Simulation summary

PtB in Pnma by DFT-PBEsol -> volume 11.4 Å3/atom [lab value: PtB (P63/mmc): volume = 9.91 Å³/atom (diffraction)]
Sb4O2S2TeSe in Cm by HSE06+D3(BJ) -> volume 22.0 Å3/atom
CaMg3Se4 in Cm by r2SCAN+D3(BJ) -> volume 27.9 Å3/atom
CaRh2SrZn in Imm2 by DFT-PBEsol -> volume 20.7 Å3/atom
ordered Sn0.5Ge0.5S0.25Se0.5Te0.25 in Pmm2 by r2SCAN+SOC -> volume 26.5 Å3/atom
P3Y2Zr in I4/mmm, (001)-plane biaxial strain: -1% by DFT-r2SCAN -> volume 20.8 Å3/atom
Ag2AsCu4PS8 in Pm by DFT-HSE06 -> volume 19.4 Å3/atom
B3 AlP, -1% [110] uniaxial strain by GFN1-xTB (tight binding) -> volume 21.4 Å3/atom
F6InKNaRb in F-43m by SevenNet-l3i5 (machine-learned potential) -> volume 17.0 Å3/atom
Ba4Sn2SeS7 in P1 by DFT-PBEsol -> volume 29.3 Å3/atom
Pb3S4Sn in R-3m, (0001)-plane biaxial strain: -1.2% by DFT-r2SCAN -> volume 25.8 Å3/atom
HfV2 in I4/mmm by DFT-r2SCAN -> volume 16.3 Å3/atom [lab value: HfV2 (Fd-3m): volume = 16.54 Å³/atom (diffraction)]
Fe3Mn2 in Fmmm, under 3 GPa by PET-OMat-S (machine-learned potential) -> volume 11.1 Å3/atom
HgCu in R-3m by DFT-r2SCAN -> volume 16.1 Å3/atom
CuIr in P4mm by BLYP -> volume 14.3 Å3/atom
ordered HgS0.25Se0.25Te0.5 in I-42m by BEEF-vdW -> volume 34.0 Å3/atom
ordered Zn0.25Cd0.75Te0.75Se0.25 in R3m by r2SCAN+D3(BJ) -> volume 31.1 Å3/atom
wurtzite TeZn by DFT-r2SCAN -> volume 28.6 Å3/atom [lab value: volume = 27.59 Å³/atom (diffraction)]
In2SSn in I-42d by DFT-PBEsol -> volume 30.5 Å3/atom
TaPt in Cmcm, +3% biaxial strain in the (010) plane by PET-OMAD-S (machine-learned potential) -> volume 16.8 Å3/atom
GaP in P-6m2 by DFT-PBEsol -> volume 17.0 Å3/atom [lab value: GaP (F-43m): volume = 20.24 Å³/atom (diffraction)]
GaIn2PSb2 in P3m1 by r2SCAN+D3(BJ)-ATM -> volume 29.5 Å3/atom
rhombohedral Al4C3, (10-10)-plane biaxial strain: -1% by DFT-PBEsol -> volume 11.3 Å3/atom [lab value: unstrained Al4C3 (R-3m): volume = 11.42 Å³/atom (diffraction)]
FeNaO3 in R-3 by DFT-HSE06 -> volume 11.0 Å3/atom